formula & space group & system & theory & remark & result & expt. \\
\hline
melt-quenched amorphous N-Si (42.9 at.% Si, balance N) & - & $\mathrm{Ru_{Si}}$ center, site average & HSE06 & this method missed its lab check in oxides; a learned potential made the glass; only 2 of 6 sites gave a value & E$_t$ − E$_V$, vertical transition +1 → +2 -0.36 eV; +1 → +2 charge transition level below the conduction band bottom, atoms fixed in the relaxed structure of charge state +1 4.37 eV & - \\
Sr3Fe2OsO9 & P-3m1 & 189Os Mössbauer spectrum & r²SCAN & - & Os quadrupole coupling constant 0.48 mm/s & - \\
NaAgCuF$_5$ & No. 15 & - & r2SCAN shifted to the HSE06 gap & - & index of refraction n for 589 nm light 0.86 & - \\
diamond (C) & - & $\mathrm{As_{C}}$–$\mathrm{Ge_{C}}$ center & HSE06 & - & pair binding energy for $\mathrm{As_{C}}^{•}$ + $\mathrm{Ge_{C}}^{×}$ → ($\mathrm{As_{C}}$–$\mathrm{Ge_{C}}$)$^{•}$ (positive means attraction) -2.15 eV & - \\
MnH2S2 & C2/m & - & r2SCAN + SOC & - & Mn orbital moment for magnetization along the b axis 0.003 μB; orbital magnetic moment of manganese with spins along [1 0 0.01] 0.003 μB & - \\
LaOBr & No. 129 & at the r²SCAN equilibrium geometry & G0W0 from HSE06 & - & calculated direct band gap 6.56 eV & band gap = 5.35 eV (powder, diffuse reflectance) \\
PuNI & No. 129 & - & r2SCAN+rVV10 & - & nitrogen electric field gradient (V$_{zz}$) -0.65 ×10²¹ V/m²; electric field gradient asymmetry η at the nitrogen nucleus 0.54; magnitude of e²qQ/h at the N site 0.322 MHz; highest-frequency N NQR line 0.285 MHz; iodine electric field gradient (V$_{zz}$) -1.20 ×10²¹ V/m²; electric field gradient asymmetry η at the iodine nucleus 0.19 & - \\
La$_2$CuSbS$_5$ & No. 46 & - & GW (G0W0 from r2SCAN) & - & calculated direct band gap 2.51 eV; QP renormalization factor Z$_{VBM}$ 0.73; quasiparticle weight at the conduction band minimum 0.78; calculated band gap in the presence of spin-orbit coupling 2.38 eV; calculated E$_g$^dir (with SOC) 2.44 eV & band gap = 2.06 eV \\
Tl$_2$InVF$_6$ & No. 2 & - & r2SCAN + SOC & - & anisotropy constant K 0.0099 MJ/m³; MCA energy 0.011 meV per magnetic atom & - \\
CuMg$_4$O$_5$ & No. 139 & - & r²SCAN & - & T$_{Curie}$ 199 K & - \\
CuInSe$_2$ & No. 115 & - & HSE06 + SOC & - & Seebeck coefficient S$_a$ of the undoped material at 600 K -398 μV/K; Seebeck coefficient S$_a$ of the undoped material at 900 K -254 μV/K; undoped c-axis Seebeck coefficient at 600 K -408 μV/K; undoped c-axis Seebeck coefficient at 900 K -264 μV/K & - \\
C$_{12}$H$_{18}$ClIrO & No. 2 & - & r2SCAN+rVV10 & - & iridium electric field gradient (V$_{zz}$) 28.8 ×10²¹ V/m²; electric field gradient asymmetry η at the iridium nucleus 0.58; magnitude of e²qQ/h at the Ir site 568 MHz; highest-frequency Ir NQR line 300 MHz; oxygen electric field gradient (V$_{zz}$) -1.02 ×10²¹ V/m²; electric field gradient asymmetry η at the oxygen nucleus 0.13 & - \\
ordered La$_2$Sn$_{0.5}$Si$_{0.5}$ & No. 11 & 119Sn Mössbauer effect & r²SCAN & - & tin quadrupole splitting Δ -0.46 mm/s; tin electric field gradient (V$_{zz}$) 5.01 ×10²¹ V/m²; electric field gradient asymmetry η at the tin nucleus 0.78 & - \\
BiBrTe/MoS$_2$ vdW heterojunction & - & - & r2SCAN+rVV10 with HSE06 band edges & - & conduction band step from MoS$_2$ to BiBrTe -0.493 eV & - \\
Cs2RbCu2Br6 & P-1 & - & r2SCAN+U+rVV10 & - & electric field gradient asymmetry η at the copper nucleus 0.09 & - \\
Sr$_2$Pt$_2$Au & No. 71 & - & r²SCAN & - & platinum electric field gradient (V$_{zz}$) 33.2 ×10²¹ V/m²; electric field gradient asymmetry η at the platinum nucleus 0.65 & - \\
keutschite (AgCu$_2$AsS$_4$) & - & - & GW (G0W0 from r2SCAN) & - & calculated band-gap energy 1.0 eV & - \\
AgMoBrCl6 & P1 & - & r2SCAN+rVV10 shifted to the HSE06 gap & - & index of refraction n for 589 nm light 1.78 & - \\
Ti$_2$PdCu$_3$ & No. 15 & - & r²SCAN & - & energy difference E$_{non}$-AM − E$_{AM}$ between the most stable non-altermagnetic and altermagnetic orders 0.2 meV per magnetic atom & - \\
La$_2$AuZn$_3$ & No. 25 & 197Au Mössbauer effect & r²SCAN & - & gold quadrupole splitting Δ 4.86 mm/s; gold electric field gradient (V$_{zz}$) 45.5 ×10²¹ V/m²; electric field gradient asymmetry η at the gold nucleus 0.22 & - \\
In$_2$Se$_3$ (10-10) on a trigonal GeO$_2$ (10-11) substrate & - & - & r2SCAN+rVV10 & - & work of separation 0.57 J m-2; interface dipole -0.17 eV & - \\
CsCr4VSe8 & P-1 & - & HSE06 & - & calculated band-gap energy 1.0 eV & - \\
EuOs$_2$P$_2$ & No. 139 & 189Os Mössbauer effect & r²SCAN & - & Os quadrupole coupling constant 13.72 mm/s; osmium electric field gradient (V$_{zz}$) 19.3 ×10²¹ V/m²; electric field gradient asymmetry η at the osmium nucleus 0.00 & - \\
ZnSb2O4 & P42/mbc & Te on Sb's site & r2SCAN with HSE06 band edges & further charges may be stable & E(+1/-1) - E$_{VBM}$ 2.72 eV; E$_{CBM}$ - E(+1/-1) 0.91 eV & - \\
TiCoPt$_2$ & No. 139 & - & r2SCAN + SOC & - & anisotropy constant K 0.24 MJ/m³; MCA energy 0.085 meV per magnetic atom; μ₀H_K 1.6 T; dimensionless magnetic hardness (κ) 1.43; upper limit of the energy product 29 kJ/m³ & - \\
Pt$_2$GaSn & No. 11 & - & r²SCAN & - & platinum electric field gradient (V$_{zz}$) -23.3 ×10²¹ V/m²; electric field gradient asymmetry η at the platinum nucleus 0.16 & - \\
Cu$_2$CdSiS$_4$ & No. 121 & holes & HSE06 + SOC & - & maximum PF/τ at 300 K with a Seebeck coefficient of at least 100 μV/K in magnitude 24 ×10¹⁰ W/(m K² s) & - \\
BaCaCuAl & No. 160 & - & r2SCAN+rVV10 & - & calcium electric field gradient (V$_{zz}$) 0.80 ×10²¹ V/m²; electric field gradient asymmetry η at the calcium nucleus 0.00 & - \\
R3m NiS(11-20) on I41/amd GdVO4(110) & - & - & r2SCAN+rVV10 with HSE06 band edges & this method failed a lab check: a barrier's change between two metals on one substrate; 4f levels left out & barrier height Φ$_{Bn}$ 0.90 eV; barrier height Φ$_{Bp}$ 3.56 eV & - \\
NaPb2LaS4 & I4/mmm & - & r2SCAN+rVV10 & - & √⟨u_c²⟩ of S at 298 K 0.107 Å; S RMS displacement ⊥ c at 298 K 0.105 Å & - \\
wurtzite ZnO & No. 186 & $\mathrm{Mn_{i}}$ center, Δμ at the growth limit of lowest defect ΔH$_f$ & r2SCAN with HSE06 band edges & further charges may be stable & defect formation energy of the +2 charge state for E$_F$ at the valence band edge -1.83 eV & - \\
Sr2YRuO6 & P21/c & - & r2SCAN + SOC & - & orbital magnetic moment of ruthenium with spins along [1 0 0.64] -0.016 μB; Ru orbital moment for magnetization along the b axis -0.017 μB & - \\